[TPSSh] CrSBr (C2/m): maximum atom-resolved spin moment = 3.054 Bohr magnetons [measured: CrSBr (orthorhombic FeOCl-type, Pmmn): ordered moment = 3.09 μB (for Cr, 1.8 K, neutron powder diffraction)]